First-principles data

La₂Ag₄AlGa [R-3m] was studied in DFT (LDA) (remark: doubtful), where its lattice parameter c equals 23.89 Å.

AgCu2Au [P3m1] (-2.4% biaxial strain in the (10-10) plane) was studied in DFT-PBEsol, where its lattice parameter c equals 8.517 Å, its calculated density equals 12.75 g/cm^3, its average distance from each atom to its closest neighbor equals 2.540 Å, its shortest bond length from Ag to its first coordination sphere equals 2.638 Å and its maximum distance from Ag to its first-shell neighbors equals 2.894 Å.

KYS₂ [R-3m] ([11-20] axis strained uniaxially by +1%) was studied in DFT (r2SCAN), where its lattice parameter c equals 21.90 Å, its calculated density equals 3.067 g/cm^3, its average distance from each atom to its closest neighbor equals 2.869 Å, its shortest bond length from K to its first coordination sphere equals 3.190 Å, its maximum distance from K to its first-shell neighbors equals 3.196 Å and its average Poisson strain equals -0.243 %. Experiment gives unstrained KYS2 (R-3m) a = 4.022, c = 21.884 Å (293 K, diffraction).

Within DFT-PBEsol, Mn₂FeNi [P4/mmm] (+1.5% isotropic strain within the (100) plane) (remark: doubtful) is found to have a lattice parameter c of 3.550 Å, a calculated density of 8.965 g/cm^3, an average distance from each atom to its closest neighbor of 2.420 Å, a shortest bond length from Mn to its first coordination sphere of 2.420 Å, a maximum distance from Mn to its first-shell neighbors of 2.484 Å and an out-of-plane strain ε_⊥ for the (100) orientation of -1.534 %.

Within DFT-PBEsol, Ga₃V₃N₈ [P-6] ([11-20] axis strained uniaxially by +1.6%) is found to have a lattice parameter c of 3.128 Å, a calculated density of 4.363 g/cm^3, an average distance from each atom to its closest neighbor of 1.791 Å, a shortest bond length from V to its first coordination sphere of 1.732 Å, a maximum distance from V to its first-shell neighbors of 1.873 Å and an average Poisson strain of -0.611 %.

Within rVV10, graphite (carbon) [P6₃/mmc] (+2% isotropic strain within the (0001) plane) (remark: doubtful) is found to have a lattice parameter c of 6.762 Å. In experiments on unstrained C (graphite, P63/mmc), a = 2.46, c = 6.73 Å.

Within DFT (LDA), PbTiO3 [P4mm] (+1.2% biaxial strain in the (100) plane) is found to have a lattice parameter c of 4.077 Å, a calculated density of 8.232 g/cm^3, an average distance from each atom to its closest neighbor of 1.997 Å, a shortest bond length from Pb to its first coordination sphere of 2.499 Å, a maximum distance from Pb to its first-shell neighbors of 2.768 Å and an out-of-plane strain ε_⊥ for the (100) orientation of -0.827 %. In experiments on unstrained PbTiO3 (P4mm), the density is 7.78 g/cm³ (ceramic). In experiments on unstrained PbTiO3 (tetragonal perovskite, P4mm), a = 3.903, c = 4.154 Å (293 K).

Within DFT (r2SCAN), ordered In₀.₆Ga₀.₄As [R3m] (+0.8% isotropic strain within the (11-20) plane) is found to have a lattice parameter c of 51.94 Å, a calculated density of 5.381 g/cm^3, an average distance from each atom to its closest neighbor of 2.537 Å, a shortest bond length from In to its first coordination sphere of 2.608 Å, a maximum distance from In to its first-shell neighbors of 2.660 Å and an out-of-plane strain ε_⊥ for the (11-20) orientation of -0.497 %.

InGaN2 [P-4m2] (-2% uniaxial strain along [100]) was studied in DFT-PBE, where its lattice parameter c equals 4.900 Å, its calculated density equals 6.442 g/cm^3, its average distance from each atom to its closest neighbor equals 2.032 Å, its shortest bond length from N to its first coordination sphere equals 1.985 Å, its maximum distance from N to its first-shell neighbors equals 2.163 Å and its average Poisson strain equals 0.528 %.

HfMo₂N₃ [P-6m2] (+3% isotropic strain within the (10-10) plane) was studied in DFT-PBE, where its lattice parameter c equals 17.68 Å, its calculated density equals 10.24 g/cm^3, its average distance from each atom to its closest neighbor equals 2.229 Å, its shortest bond length from Mo to its first coordination sphere equals 2.210 Å, its maximum distance from Mo to its first-shell neighbors equals 2.254 Å and its out-of-plane strain ε_⊥ for the (10-10) orientation equals -1.849 %.

Within DFT-PBEsol, ScInGa₂O₆ [P-3m1] (-3% isotropic strain within the (10-10) plane) is found to have a lattice parameter c of 11.53 Å, a calculated density of 5.992 g/cm^3, an average distance from each atom to its closest neighbor of 1.951 Å, a shortest bond length from In to its first coordination sphere of 2.155 Å, a maximum distance from In to its first-shell neighbors of 2.200 Å and an out-of-plane strain ε_⊥ for the (10-10) orientation of 3.150 %.

stannic oxide (SnO₂) [P6₂22] (under an applied pressure of 6 GPa) was studied in DFT-PBE (remark: doubtful), where its lattice parameter c equals 7.307 Å.

Within DFT-PBE, ordered Cd₀.₅Zn₀.₅O [P-4m2] ([100] axis strained uniaxially by +1.5%) is found to have a lattice parameter c of 4.891 Å, a calculated density of 5.996 g/cm^3, an average distance from each atom to its closest neighbor of 2.067 Å, a shortest bond length from Cd to its first coordination sphere of 2.217 Å, a maximum distance from Cd to its first-shell neighbors of 2.218 Å and an average Poisson strain of -0.596 %.

AlBN₂ [P-6m2] was studied in PBE+D3(BJ) (remark: doubtful), where its lattice parameter c equals 6.766 Å.

Within DFT-PBE, Sr2TiHfO6 [I4/m] (remark: doubtful) is found to have a lattice parameter c of 8.142 Å and an average of the 6 shortest interatomic distances from the Hf site of 2.088 Å.

K2NiF4-type distrontium titanate (+1.5% isotropic strain within the (100) plane) was studied in DFT (r2SCAN), where its lattice parameter c equals 12.78 Å, its calculated density equals 4.903 g/cm^3, its average distance from each atom to its closest neighbor equals 2.128 Å, its shortest bond length from Ti to its first coordination sphere equals 1.928 Å, its maximum distance from Ti to its first-shell neighbors equals 2.002 Å and its out-of-plane strain ε_⊥ for the (100) orientation equals -0.812 %. When unstrained Sr2TiO4 (I4/mmm) is measured, the density is 4.7 g/cm³. When unstrained Sr2TiO4 (K2MgF4 type, I4/mmm) is measured, a = 3.884, c = 12.6 Å.

Sc₂Ge₂Te₅ [P-3m1] (-0.8% isotropic strain within the (10-10) plane) was studied in rev-vdW-DF2, where its lattice parameter c equals 16.92 Å, its calculated density equals 5.713 g/cm^3, its average distance from each atom to its closest neighbor equals 2.908 Å, its shortest bond length from Ge to its first coordination sphere equals 2.954 Å, its maximum distance from Ge to its first-shell neighbors equals 2.989 Å and its out-of-plane strain ε_⊥ for the (10-10) orientation equals 0.427 %.

Within DFT-PBE, Pb₂HfSnTe₆ [P-3m1] (under an applied pressure of 3 GPa) is found to have a lattice parameter c of 5.845 Å, a calculated density of 8.111 g/cm^3 and an average of the 12 shortest interatomic distances from the Pb site of 3.688 Å.

Fe₄Co₃Pt [P4/mmm] (+2% isotropic strain within the (100) plane) was studied in DFT-PBE, where its lattice parameter c equals 2.937 Å, its calculated density equals 10.03 g/cm^3, its average distance from each atom to its closest neighbor equals 2.479 Å, its shortest bond length from Pt to its first coordination sphere equals 2.609 Å, its maximum distance from Pt to its first-shell neighbors equals 2.968 Å and its out-of-plane strain ε_⊥ for the (100) orientation equals -2.813 %.

Sc3AlN4 [R-3m] (+1.5% biaxial strain in the (10-10) plane) was studied in DFT-PBEsol, where its lattice parameter c equals 30.61 Å, its calculated density equals 4.238 g/cm^3, its average distance from each atom to its closest neighbor equals 2.165 Å, its shortest bond length from Al to its first coordination sphere equals 2.088 Å, its maximum distance from Al to its first-shell neighbors equals 2.149 Å and its out-of-plane strain ε_⊥ for the (10-10) orientation equals -0.745 %.

Within DFT-PBEsol, AgBiO₂ [P4mm] (remark: doubtful) is found to have a lattice parameter c of 3.660 Å.

tetragonal perovskite barium titanium oxide (+1.6% isotropic strain within the (100) plane) was studied in DFT-PBEsol, where its lattice parameter c equals 4.109 Å, its calculated density equals 5.992 g/cm^3, its average distance from each atom to its closest neighbor equals 2.080 Å, its shortest bond length from Ba to its first coordination sphere equals 2.774 Å, its maximum distance from Ba to its first-shell neighbors equals 2.959 Å and its out-of-plane strain ε_⊥ for the (100) orientation equals -1.051 %. Experimentally, unstrained BaTiO3 (P4mm) has a density of 6 g/cm³ (300 K). Experimentally, unstrained BaTiO3 (tetragonal perovskite, P4mm) has a = 3.992, c = 4.036 Å (298 K).

HfZr₂TiO₈ [I-4] ([110] axis strained uniaxially by +1%) was studied in DFT-PBEsol, where its lattice parameter c equals 10.37 Å, its calculated density equals 6.846 g/cm^3, its average distance from each atom to its closest neighbor equals 1.973 Å, its shortest bond length from Hf to its first coordination sphere equals 2.036 Å, its maximum distance from Hf to its first-shell neighbors equals 2.051 Å and its average Poisson strain equals -0.520 %.

cinnabar (mercuric sulfide) [P3₂21] (-3% isotropic strain within the (0001) plane) was studied in PBE+D3(BJ), where its lattice parameter c equals 9.711 Å, its calculated density equals 8.442 g/cm^3, its average distance from each atom to its closest neighbor equals 2.421 Å, its shortest bond length from Hg to its first coordination sphere equals 2.421 Å, its maximum distance from Hg to its first-shell neighbors equals 2.421 Å and its out-of-plane strain ε_⊥ for the (0001) orientation equals 2.108 %. Measurements on unstrained HgS (cinnabar, P3121) find a = 4.15, c = 9.51 Å. Measurements on unstrained HgS (trigonal, red, P3121) find a density of 8.1 g/cm³ (293 K).

Within DFT-PBEsol, Ga₂CS [P3m1] (+1.2% isotropic strain within the (10-10) plane) is found to have a lattice parameter c of 6.208 Å, a calculated density of 4.602 g/cm^3 and an out-of-plane strain ε_⊥ for the (10-10) orientation of -0.564 %.

Within DFT-PBE, Ge₃HfTi₂O₉ [P4mm] (remark: doubtful) is found to have a lattice parameter c of 13.88 Å.

lithium gallium oxide (LiGaO₂) [R3m] was studied in DFT-PBEsol (remark: doubtful), where its lattice parameter c equals 15.57 Å.

Within DFT (r2SCAN), W₂MoC₃ [P-6m2] ([11-20] axis strained uniaxially by -1%) is found to have a lattice parameter c of 8.513 Å, a calculated density of 13.33 g/cm^3, an average distance from each atom to its closest neighbor of 2.194 Å, a shortest bond length from Mo to its first coordination sphere of 2.193 Å, a maximum distance from Mo to its first-shell neighbors of 2.201 Å and an average Poisson strain of 0.214 %.

ScBiFe₂O₆ [R3] (+4.5% isotropic strain within the (0001) plane) was studied in DFT-PBEsol (remark: doubtful: the run may have ended in a false, metastable or unconverged electronic or spin state), where its lattice parameter c equals 13.52 Å, its calculated density equals 6.447 g/cm^3, its average distance from each atom to its closest neighbor equals 2.037 Å, its shortest bond length from Bi to its first coordination sphere equals 2.350 Å, its maximum distance from Bi to its first-shell neighbors equals 2.384 Å and its out-of-plane strain ε_⊥ for the (0001) orientation equals -0.973 %.

Within DFT-PBEsol, In₂GaScN₄ [I-4] (+1.6% isotropic strain within the (100) plane) is found to have a lattice parameter c of 9.830 Å, a calculated density of 5.861 g/cm^3, an average distance from each atom to its closest neighbor of 2.034 Å, a shortest bond length from In to its first coordination sphere of 2.163 Å, a maximum distance from In to its first-shell neighbors of 2.177 Å and an out-of-plane strain ε_⊥ for the (100) orientation of -2.253 %.

Within rev-vdW-DF2, Pb₂Ga₂Te₅ [P-3m1] (-3% isotropic strain within the (11-20) plane) is found to have a lattice parameter c of 16.34 Å, a calculated density of 7.445 g/cm^3, an average distance from each atom to its closest neighbor of 2.934 Å, a shortest bond length from Te to its first coordination sphere of 2.817 Å, a maximum distance from Te to its first-shell neighbors of 3.217 Å and an out-of-plane strain ε_⊥ for the (11-20) orientation of 4.817 %.

Ti4AlN3 [P63/mmc] (+1.2% uniaxial strain along [11-20]) was studied in DFT-PBE, where its lattice parameter c equals 23.40 Å, its calculated density equals 4.713 g/cm^3, its average distance from each atom to its closest neighbor equals 2.183 Å, its shortest bond length from Al to its first coordination sphere equals 2.837 Å, its maximum distance from Al to its first-shell neighbors equals 3.031 Å and its average Poisson strain equals -0.256 %. In the lab, unstrained Ti4AlN3 (P63/mmc) shows a density of 4.6 g/cm³ (polycrystal, less than 1 vol% TiN). In the lab, unstrained Ti4AlN3 (hexagonal, P63/mmc) shows c = 23.385 Å.